According to r2SCAN, Y₃Ru₂Au in P4/mmm, No. 123 has a density ρ of 8.901 g/cm3, a ⟨dNN⟩ of 2.952 Å, an a of 3.429 Å, a unit-cell parameter c of 10.56 Å and a ⟨dNN⟩ (Au site, 14-fold coordination) of 3.259 Å.
At the r2SCAN level, TiNb₂CoIr₂Al₆ in Cmmm, No. 65 shows a density ρ of 7.964 g/cm3, a ⟨dNN⟩ of 2.586 Å, an a of 4.100 Å, a b of 12.30 Å, a unit-cell parameter c of 6.938 Å and an avg. distance from Ti to its 12 NNs of 2.847 Å.
According to r2SCAN, Ca₂AgPtIn₄ in Amm2, No. 38 has a density ρ of 7.514 g/cm3, a ⟨dNN⟩ of 2.858 Å, an a of 7.716 Å, a b of 4.519 Å, a unit-cell parameter c of 10.68 Å and an avg. distance from Pt to its 9 NNs of 2.924 Å.
At the r2SCAN level, V6B3C in Amm2 shows a density ρ of 6.081 g/cm3, a ⟨dNN⟩ of 2.052 Å, an a of 2.998 Å, a b of 7.985 Å, a unit-cell parameter c of 7.986 Å and an average V-site bond length (first coordination sphere) of 2.361 Å.
At the r2SCAN level, KTlS5 in Cm shows a density ρ of 3.419 g/cm3, a ⟨dNN⟩ of 2.361 Å, an a of 10.61 Å, a b of 8.720 Å, a unit-cell parameter c of 4.387 Å and a β (conventional cell) of 104.9 °.
At the r2SCAN level, KNaC2N2 in C2/c shows a density ρ of 1.668 g/cm3, a ⟨dNN⟩ of 1.686 Å, an a of 8.307 Å, a b of 9.234 Å, a unit-cell parameter c of 7.220 Å and a β (conventional cell) of 124.8 °.
At the PBEsol level, MgCu₂Sn₂ in C2/m, No. 12 shows a density ρ of 6.525 g/cm3, a ⟨dNN⟩ of 2.582 Å, an a of 9.702 Å, a b of 4.180 Å, a unit-cell parameter c of 4.941 Å and a β (conventional cell) of 99.10 °.
According to r2SCAN, AcInS2 in P21/m has a density ρ of 6.418 g/cm3, a ⟨dNN⟩ of 2.786 Å, an a of 6.065 Å, a b of 4.494 Å, a unit-cell parameter c of 8.211 Å and a β (conventional cell) of 110.2 °.
At the r2SCAN level, VGaFe₂ in P4/mmm, No. 123 shows a density ρ of 8.451 g/cm3, a ⟨dNN⟩ of 2.457 Å, an a of 3.969 Å, a unit-cell parameter c of 2.898 Å and a ⟨dNN⟩ (Fe site, 8-fold coordination) of 2.457 Å.
According to r2SCAN, K₂Tl₂Se₃S in Fmm2, No. 42 has a density ρ of 5.441 g/cm3, a ⟨dNN⟩ of 2.843 Å, an a of 7.083 Å, a b of 11.37 Å, a unit-cell parameter c of 11.46 Å and an avg. distance from Se to its 2 NNs of 2.694 Å.
Experimentally, Sr3PbO (Pm-3m) has a = 5.151 Å (cubic antiperovskite). According to r2SCAN, antiperovskite Sr₃PbO has a density ρ of 5.851 g/cm3, a ⟨dNN⟩ of 2.798 Å, an a of 5.167 Å and a ⟨dNN⟩ (Pb site, 12-fold coordination) of 3.654 Å.
Experimentally, Zr2InN (hexagonal, P63/mmc) has a density of 7.53 g/cm³ (X-ray density). According to r2SCAN, Zr₂InN in R3̄m, No. 166 has a density ρ of 7.394 g/cm3, a ⟨dNN⟩ of 2.488 Å, an a of 3.282 Å, a unit-cell parameter c of 22.48 Å and a ⟨dNN⟩ (Zr site, 3-fold coordination) of 2.274 Å.